Computed values

| formula | symmetry | case | measured | functional | remark | result |
|---|---|---|---|---|---|---|
| V2MoFe | Fm-3m, cubic | (110) slab, thickness t = 8.3 Å | - | DFT (r2SCAN) | - | E_vac − E_F 4.7 eV |
| cubic tantalum monocarbide | - | point defect Si_C, on 1 of 27 sublattice sites | - | optPBE-vdW | - | energy of substitution 3.8 eV |
| Te4O9 | R-3, rhombohedral | point defect Ag_Te (6-fold site), on 1 of 8 sublattice sites | - | r2SCAN+D3(BJ) | - | lattice parameter along the a axis 9.364 Å; c 14.23 Å; average of the 6 shortest interatomic distances from the doping site 2.033 Å; volume change per atom -0.725 % |
| AgHg2InSeS3 | Cm, monoclinic | - | - | DFT (PBEsol) | - | mixing energy relative to AgHg2InS4 and AgHg2InSe4 in the I-42m structure 1.995 meV atom⁻¹ |
| Cu3Ge | P63/mmc | (10-11) surface, 12.2 Å film | - | DFT (PBEsol) | - | density of states N(E) averaged over approximately E_F ± 0.2 eV 0.311 states/eV per atom |
| V3Mo | Cmcm, orthorhombic | (001) slab, thickness t = 8.6 Å | - | vdW-DF3-opt2 | - | density of states N(E) averaged over approximately E_F ± 0.2 eV 1.199 states/eV per atom |
| Ti3CrRu4 | P4/mmm, tetragonal | - | - | PET-OMat-S (machine-learned potential) | - | lowest ω_opt(Γ) (< 0 if imaginary) 86.27 cm⁻¹ |
| Ga8P5As3 | R3m, rhombohedral | point defect V_P× (site 5 of 5), pure-element reservoirs, 48-atom supercell | - | DFT (LDA) | doubtful: it includes the strain energy of another functional's geometry | E_form 3.5 eV |
| In8SeS7 | Pm, monoclinic | point defect Br_S (site 1 of 7), on 1 of 14 sublattice sites | - | DFT (r2SCAN) | - | energy of substitution 1.0 eV |
| W2Mo | Cmcm, orthorhombic | (001) slab, thickness t = 11.1 Å | - | DFT (PBEsol) | doubtful | density of states N(E) averaged over approximately E_F ± 0.2 eV 0.717 states/eV per atom |
| Hf4RhPd | Cmmm, orthorhombic | - | - | PET-OMat-S (machine-learned potential) | - | cell volume per atom 19 Å³ per atom |
| PbFCl-type terbium oxychloride | - | (100) slab, thickness t = 3.9 Å | - | hybrid DFT (HSE06) | doubtful: it includes the strain energy of another functional's geometry | specific surface energy 0.1 J/m² |
| CdMgHg2S3Se | Pm, monoclinic | - | - | DFT (PBEsol) | - | theoretical band gap 0.2 eV |
| Ta2W3Mo2 | C2/m | neutral W vacancy (next to 2 Mo, 4 Ta and 2 W), 28-atom cell, from the pure elements | - | r2SCAN+SOC | doubtful: it includes the strain energy of another functional's geometry | E_form 3.7 eV |
| Pd3AgCu2 | P-3m1 | (10-10) surface, 7.1 Å film | - | hybrid DFT (HSE06) | - | theoretical band gap 0.0 eV |
| BaRh2F12 | P-1, triclinic | point defect O_F (site 2 of 6), on 1 of 24 sublattice sites | - | r2SCAN+D3(BJ) | - | lattice parameter along the a axis 4.876 Å; length of lattice vector b 4.896 Å; c 8.892 Å; average distance from the impurity site to its closest neighbour 1.748 Å; volume change per atom 0.109 % |
| KGdS2 | R-3m | - | volume 26.20 Å³/atom (303 K, diffraction) | SevenNet-0 (machine-learned potential) | - | cell volume per atom 27 Å³ per atom |
| BeZnTe2 | Cm | (010) surface, 6.2 Å film | - | HISS | - | theoretical band gap 2.4 eV |
| Ti3V2N4 | C2/m, monoclinic | (001) slab, thickness t = 12.4 Å | - | PBEsol+DMFT | - | largest long-lived d-shell local moment in the paramagnetic state 0.769 μ_B; maximum short-time (τ = 0) d-shell moment 1.989 μ_B; m*/m_band 1.522 |
| Zr3NbBi | - | (001)-oriented slab, thickness ≈ 11 Å, indices referred to the ordered cell | - | DFT (LDA) | - | density of states N(E) averaged over approximately E_F ± 0.2 eV 1.302 states/eV per atom |
| Mo3VS3Te5 | P1, triclinic | point defect S_i×, 24-atom supercell | - | r2SCAN+rVV10 | doubtful: the cells may differ in a second way, such as a distortion that only some of them made, so their differences needn't come from the stated change | density of states N(E) averaged over approximately E_F ± 0.4 eV 0.303 states/eV per atom |
| TaW3N4 | Pmm2, orthorhombic | - | - | DFT (r2SCAN) | - | lattice parameter along the a axis 2.875 Å; length of lattice vector b 2.883 Å; c 9.962 Å |
| K2AgAuZrS4 | C222 | - | - | DFT (PBEsol) | - | cell volume per atom 25 Å³ per atom |
| Zr3GeO8 | I-42m, tetragonal | point defect Be_Ge, on 1 of 4 sublattice sites | - | MS0 | - | net spin magnetic moment per cell 2 μ_B; maximum atom-resolved spin moment 0.418 μ_B |